| formula | symmetry | system | measured | theory | remark | result |
|---|---|---|---|---|---|---|
| AlWCN | P3m1 | - | - | PBE | - | cell length a 3.125 Å; cell parameter along the c axis 5.679 Å |
| ThSbTe | #129 | (100) facet, thickness t = 4.4 Å | - | r2SCAN | - | surface energy per unit area 0.63 J m⁻² |
| LiScCoH5 | P4/nmm | - | - | RPBE | - | calculated energy separation between the highest filled and lowest empty states 0.186 eV |
| ordered InSe0.5S0.5 | #186 | nanosheet, 1L nanosheet | - | HSE06@PBE | - | calculated lowest direct bandgap 2.533 eV |
| tetragonal BiOI | #129 | Sn atom occupying a Bi lattice site, 1/8 substitution | - | PBE+D3(BJ) | - | total magnetic moment per cell 0.921 Bohr magnetons; max. atomic spin moment m_s 0.265 Bohr magnetons |
| ordered AgCl0.5Br0.5 | #166 | (11-20) facet, thickness t = 4.1 Å | - | HSE06@PBE | - | VBM depth below vacuum 7.57 eV |
| Al3InSb2Bi2 | Fmm2 | - | - | PBE+D3(BJ) | - | heat of formation 0.09 eV/atom |
| NbAs2 | C2/m | (100) surface, 4.1 Å film | - | PET-MAD-S 1.6 (machine-learned potential) | - | surface energy per unit area 1.10 J m⁻² |
| SiGeN2O | P21 | (100) surface, 9.7 Å film | - | PBE | - | average distance from each atom to its closest neighbor 1.700 Å; height difference between the highest and lowest nuclei in the film 8.185 Å; minimum interatomic distance 1.623 Å |
| ordered Sc0.5In0.5N | #12 | - | - | vdW-DF2 | doubtful | average electron effective mass 0.18 m_e |
| low cristobalite (SiO2) | - | (100) facet, thickness t = 10.1 Å | SiO2 (phase not stated): electron affinity = 0.9 eV | HSE06@PBE | - | CBM depth below vacuum 3.96 eV |
| PtNiAl2 | #31 | (100) facet, thickness t = 6.2 Å | - | PBEsol | - | N(E) within ~0.2 eV of E_F 0.397 states/eV per atom |
| 3R-MoS2 | R3m | - | bulk modulus = 49 GPa (3-layer polytype, powder, 300 K, synchrotron X-ray diffraction) | GFN1-xTB (tight binding) | doubtful: it relaxed to a cell whose proportions differ from the given one's by over 8% | bulk modulus B 53 GPa |
| TaGe2 | - | slab cut parallel to the (0001) plane, ca. 9 Å thick, outermost germanium exchanged for silicon | - | PBEsol | - | average distance from each atom to its closest neighbor 2.586 Å; vertical distance between the top and bottom atoms 6.901 Å; minimum distance d_min from a substitution site to any atom in the rest of the slab 2.684 Å |
| BiSbSe2Te | #160 | nanosheet, 1L nanosheet | - | TPSS | - | CBM depth below vacuum 4.66 eV |
| FeS | #129 | - | - | r2SCAN | - | N(E) within ~0.2 eV of E_F 0.482 states/eV per atom; average Fermi velocity 3.374 10⁵ m/s |
| WGeSi | #107 | neutral antisite W on the Ge sublattice, calculated in a cell of 27 atoms | - | PBEsol | - | average displacement of first-nearest-neighbor atoms away from the defect site -0.014 Å; largest displacement of a host atom 0.057 Å |
| La2Rh2Cd | #127 | (100) facet, thickness t = 3.8 Å | - | MACE-MPA-0 (machine-learned potential) | - | surface energy per unit area 0.81 J m⁻² |
| In2AlPAs2 | #8 | - | - | PBE | - | heat of formation -0.34 eV/atom |
| GeC7 | #215 | neutral interstitial Li atom, 64-atom host supercell, Ge-rich regime | - | PBE | doubtful | formation enthalpy 5.23 eV |
| Co | Fm-3m | - | a = 3.544 Å (αCo (fcc)), density = 8.75 g/cm³ (β, fcc, 298 K) | PBE | - | cell length a 3.520 Å; volumetric mass density 8.977 g/cm3; average distance from each atom to its closest neighbor 2.489 Å; mean nearest-neighbour (NN) distance of cobalt for a coordination number of 12 2.489 Å |
| ordered NiGe0.5Si0.5 | #31 | (100) facet, thickness t = 6.7 Å | - | PBEsol | - | N(E) within ~0.2 eV of E_F 0.422 states/eV per atom |
| AlIn2As3 | #36 | - | - | PET-OMat-S (machine-learned potential) | - | atomic volume 27.4 Å³ per atom |
| ordered PbSe0.5Te0.5 | #166 | (11-20) facet, thickness t = 8.9 Å | - | PBE | - | VBM depth below vacuum 4.71 eV |